| Compound | Space group | System | Method | Remark | Result | lab value |
|---|---|---|---|---|---|---|
| Sc2AgZn | Pmma | +1.5% biaxial strain in the (001) plane | optB88-vdW | - | average DOS within approximately ±0.2 eV of the Fermi level 0.925 states/eV per atom | - |
| CGaMo2 | P-6m2 | +0.75% shear deformation between [1-100] and [11-20] | DFT-r2SCAN | doubtful: the average over energy may be far from the value at the Fermi level itself, and can even change the other way | average DOS within approximately ±0.2 eV of the Fermi level 0.550 states/eV per atom | - |
| CuNiPdSi3Y3 | P-6 | (0001) in-plane biaxial strain of +2.4% | DFT (LDA) | - | average DOS within approximately ±0.2 eV of the Fermi level 0.343 states/eV per atom | - |
| Co3O6Rb | C2/m | (010) in-plane biaxial strain of -2% | BEEF-vdW | - | average DOS within approximately ±0.2 eV of the Fermi level 0.655 states/eV per atom; spin polarization near EF -92.96 %; highest spin magnetic moment among all atomic sites 0.530 Bohr magnetons | - |
| CuIn3Rh2Y3 | P-62m | - | DFT-r2SCAN | - | average DOS within approximately ±0.2 eV of the Fermi level 0.539 states/eV per atom | - |
| GaTi2Zn | P4/mmm | - | DFT-PBEsol | - | average DOS within approximately ±0.2 eV of the Fermi level 0.915 states/eV per atom; average vF 2.600 10⁵ m/s; Voigt–Reuss–Hill shear modulus 57.27 GPa; Hill-averaged Young's modulus 149.4 GPa; C11 184.0 GPa; C12 80.93 GPa | - |
| La4P2SbTe | P2/m | - | DFT-PBEsol | - | average DOS within approximately ±0.2 eV of the Fermi level 0.331 states/eV per atom; Voigt–Reuss–Hill shear modulus 38.43 GPa; Hill-averaged Young's modulus 97.27 GPa; Poisson's ratio (Voigt–Reuss–Hill average) 0.266; polycrystalline longitudinal sound velocity 4.458 km s⁻¹; isotropic aggregate VS 2.519 km s⁻¹ | - |
| I6NbZr | P-31m | - | DFT (LDA) | doubtful: a missing or small moment may come from starting with too little spin, or none | average DOS within approximately ±0.2 eV of the Fermi level 0.955 states/eV per atom | - |
| AlBaO3 | Pm-3m | - | DFT-r2SCAN | - | average DOS within approximately ±0.2 eV of the Fermi level 0.972 states/eV per atom; Voigt–Reuss–Hill shear modulus 65.26 GPa; Hill-averaged Young's modulus 171.7 GPa; C11 224.0 GPa; C12 120.2 GPa; C44 76.07 GPa | - |
| Cu6GaSb | Pmm2 | pressurized to 10 GPa | r2SCAN+D3(BJ) | - | average DOS within approximately ±0.2 eV of the Fermi level 0.246 states/eV per atom | - |
| In2Nb3Ta3 | I4mm | - | r2SCAN+SOC | - | average DOS within approximately ±0.2 eV of the Fermi level 0.560 states/eV per atom | - |
| AgAlRuTa | F-43m | - | DFT-r2SCAN | - | average DOS within approximately ±0.2 eV of the Fermi level 0.894 states/eV per atom; average vF 2.684 10⁵ m/s | - |
| AuCu4Ir | Pmmm | - | DFT-r2SCAN | - | average DOS within approximately ±0.2 eV of the Fermi level 0.685 states/eV per atom | - |
| AgS2Te | Pmn21 | - | DFT-PBEsol | - | average DOS within approximately ±0.2 eV of the Fermi level 0.240 states/eV per atom | - |
| CrMo2NPt | P4/mmm | - | DFT (LDA) | - | average DOS within approximately ±0.2 eV of the Fermi level 0.979 states/eV per atom; highest spin magnetic moment among all atomic sites 0.000 Bohr magnetons; spin polarization near EF -0.91 % | - |
| CoGeIrSc | F-43m | - | DFT-HSE06 | - | average DOS within approximately ±0.2 eV of the Fermi level 0.256 states/eV per atom; spin polarization near EF 66.30 %; highest spin magnetic moment among all atomic sites 1.581 Bohr magnetons | - |
| CuF6NiRb2 | Fm-3m | - | DFT-PBEsol | - | average DOS within approximately ±0.2 eV of the Fermi level 0.206 states/eV per atom; spin polarization near EF 98.11 %; highest spin magnetic moment among all atomic sites 1.293 Bohr magnetons | - |
| Pt2Ni2Ge3Si | Pm | - | DFT (LDA) | - | average DOS within approximately ±0.2 eV of the Fermi level 0.361 states/eV per atom | - |
| lead monotelluride (PbTe) | Pm-3m | pressurized to 3 GPa | DFT-HSE06 | - | average DOS within approximately ±0.2 eV of the Fermi level 0.458 states/eV per atom; average vF 7.304 10⁵ m/s | - |
| CaO6RuSr2 | I4/m | (001) in-plane biaxial strain of -0.8% | DFT-r2SCAN | - | average DOS within approximately ±0.2 eV of the Fermi level 0.283 states/eV per atom; spin polarization near EF 99.99 %; highest spin magnetic moment among all atomic sites 1.197 Bohr magnetons; elastic strain energy 1.026 meV per atom; direction-averaged in-plane stress σip (positive for tension) -1.698 GPa | - |
| NiIr2Cu5 | Pmmm | - | DFT-r2SCAN | - | average DOS within approximately ±0.2 eV of the Fermi level 0.919 states/eV per atom | - |
| half-Heusler CuMgSb | F-43m | +3% biaxial strain in (001), no Poisson relaxation | DFT-PBEsol | - | average DOS within approximately ±0.2 eV of the Fermi level 0.159 states/eV per atom; average vF 6.547 10⁵ m/s; elastic strain energy 16.92 meV per atom; direction-averaged in-plane stress σip (positive for tension) 4.343 GPa | - |
| hexagonal Fe3Ge | - | uniaxial [0001] strain of +1.2% | DFT-r2SCAN | - | average DOS within approximately ±0.2 eV of the Fermi level 0.539 states/eV per atom; spin polarization near EF -25.20 %; highest spin magnetic moment among all atomic sites 2.642 Bohr magnetons; elastic strain energy 1.427 meV per atom; uniaxial stress (tension positive) 3.040 GPa | unstrained Fe3Ge (hexagonal kagome, Mn3Sn type, P63/mmc): ordered moment = 2 μB (for Fe) |
| Co2GaNi2Sb | P-6m2 | - | DFT-PBEsol | - | average DOS within approximately ±0.2 eV of the Fermi level 0.930 states/eV per atom | - |